Calculated properties

Compound & Symmetry & Case & Method & Remark & Result & experimental value \\
\hline
Mo$_3$TaN$_4$ & No. 164 & - & r²SCAN & - & formation energy -0.63 eV/atom & - \\
ordered Ga$_{0.8}$Al$_{0.2}$As & No. 160 & tin substituting for gallium (site 1 of 4), 1 in 12 & PET-OMat-S (machine-learned potential) & - & substitution energy E$_{sub}$ 0.92 eV & - \\
Ga$_4$Al$_2$As$_3$I$_3$ & No. 8 & - & rVV10 & - & D$_{calc}$ 4.431 g cm⁻³; mean nearest-neighbour (NN) spacing 2.591 Å; a 16.22 Å; b-axis length 4.073 Å; length of lattice vector c 11.03 Å; β (conventional cell) 105.2 ° & - \\
ordered W$_{0.75}$Mo$_{0.25}$S$_2$ & No. 187 & neutral interstitial copper atom, 48-atom cell & vdW-DF-cx & doubtful & M$_{tot}$ per cell 0.001 μB; largest local spin magnetic moment μ$_{spin}$ 0.000 μB & - \\
ordered Ba$_{0.5}$Sr$_{0.5}$O & No. 123 & (110) face, 13.6 Å film & optB88-vdW & - & VBM depth below vacuum 3.37 eV & - \\
2H-WSSe & P63mc & sheet, 3 layers & r2SCAN+rVV10 & doubtful & VBM depth below vacuum 5.90 eV & - \\
ordered Sn$_{0.5}$Ge$_{0.5}$ & No. 156 & phosphorus substituting for germanium (site 1 of 3), 1 in 12 & r²SCAN & - & density of states within about 0.4 eV of the Fermi energy 0.172 states/eV per atom & - \\
carborundum & No. 194 & (10-10) face, 5.0 Å film & PBE & doubtful & density of states within about 0.2 eV of the Fermi energy 0.152 states/eV per atom & - \\
tetragonal tungsten silicide & - & (101) face, 9.0 Å film & MACE-MPA-0 (machine-learned potential) & - & E$_{surf}$ 2.27 J/m² & - \\
CuAl & No. 11 & (010) face, 8.1 Å film & PBE+D4 & doubtful & density of states within about 0.2 eV of the Fermi energy 0.359 states/eV per atom & - \\
zinc-blende CdTe & F-43m & neutral Cd vacancy, 32-atom cell, Cd-rich & PET-OMat-S (machine-learned potential) & - & formation energy E$_f$ 2.31 eV & - \\
zirconium mononitride & No. 194 & (10-10) face, 11.1 Å film & revPBE & - & work function Φ 3.31 eV & ZrN (Fm-3m): work function = 3.9 eV \\
Mg$_3$O$_2$Se & No. 164 & (11-20) face, 5.0 Å film & PBE & - & mean nearest-neighbour (NN) spacing 2.168 Å; vertical distance between the film's topmost and bottommost nuclei 4.326 Å; shortest interatomic distance 2.009 Å & - \\
Cs$_2$P$_3$ & No. 69 & strontium substituting for cesium (10-fold site), 12.5% Sr & PBEsol & - & a 9.036 Å; b-axis length 9.664 Å; length of lattice vector c 15.27 Å; average bond length at the dopant site (10 nearest neighbors) 3.291 Å; change in average atomic volume -3.740 % & - \\
Cd3Zn3S5Se & P3m1 & - & r²SCAN & - & calculated largest energy gap near the Fermi level 1.738 eV; calculated E$_{LUMO}$ − E$_{HOMO}$ 1.738 eV & - \\
SnAlNb$_6$ & No. 200 & - & PBEsol & doubtful: the cell and its end members may not have kept one structure & enthalpy of mixing ΔH$_{mix}$ from the Pm-3n end members Nb$_3$Al and Nb$_3$Sn 4.891 meV per atom & - \\
TaMoSe4 & Cm & neutral Se vacancy (site 2 of 4), 36-atom cell & r²SCAN & - & density of states within about 0.4 eV of the Fermi energy 0.406 states/eV per atom & - \\
Al6P2As3Sb & Cm & (010) surface, 6.1 Å film & HSE06@PBE & - & VBM depth below vacuum 5.71 eV & - \\
ordered CsPbBr$_{2.75}$Cl$_{0.25}$ & No. 6 & - & PET-OMAD-S+D3(BJ) (machine-learned potential) & - & K$_0$ 19 GPa & - \\
FeB-type titanium monosilicide & No. 62 & (100) face, 13.1 Å film & vdW-DF-C09 & - & density of states within about 0.2 eV of the Fermi energy 0.529 states/eV per atom & - \\
wurtzite boron monophosphide & - & (10-10) face, 11.0 Å film & PBEsol & - & E$_{surf}$ 1.67 J/m² & - \\
Hg4Se3Te & P3m1 & In substituting for Hg (site 1 of 4), 1 in 16 & r²SCAN & - & a 4.468 Å; length of lattice vector c 14.48 Å; average bond length at the dopant site (4 nearest neighbors) 2.760 Å; change in average atomic volume 0.810 % & - \\
MoNbAs$_2$ & No. 164 & neutral arsenic-on-niobium antisite defect (site 1 of 2), 32-atom cell, from the pure elements & PBEsol & - & formation energy E$_f$ 3.31 eV & - \\
LaB$_5$C & No. 99 & - & PBE & - & density of states within about 0.4 eV of the Fermi energy 0.241 states/eV per atom & - \\
rhombohedral tungsten disulphide & - & isolated sheet, 5 layers & optB88-vdW & doubtful & VBM depth below vacuum 5.20 eV & WS2 (R3m): ionisation energy = 5.74 eV (film, 1 layer) \\
AgAlTe2 & I-42d & (110) surface, 6.6 Å film & PBEsol & - & VBM depth below vacuum 5.41 eV & - \\
ordered W$_{0.5}$Mo$_{0.5}$S$_2$ & No. 51 & - & GFN1-xTB (tight binding) & - & mean atomic volume 17.3 Å3/atom & - \\
Cu$_2$SrAs$_2$ & No. 164 & sulfur substituting for arsenic, 25% S & SCAN & - & density of states within about 0.4 eV of the Fermi energy 0.502 states/eV per atom & - \\
c-boron monoarsenide & - & (110) face, 10.2 Å film & r2SCAN+D3(BJ) & - & electron affinity (EA) 4.68 eV & - \\
Sn$_2$CuAu & No. 146 & - & PBEsol & - & formation energy -0.14 eV/atom & - \\
fcc titanium & - & (001) face, 12.3 Å film & PET-OMat-S (machine-learned potential) & - & E$_{surf}$ 1.39 J/m² & Ti (phase not stated): mean surface energy = 1.69 J/m² (at melting point) \\
FeLiP & No. 129 & neutral phosphorus vacancy, 24-atom cell, from the pure elements & vdW-DF-C09 & - & formation energy E$_f$ 4.06 eV & - \\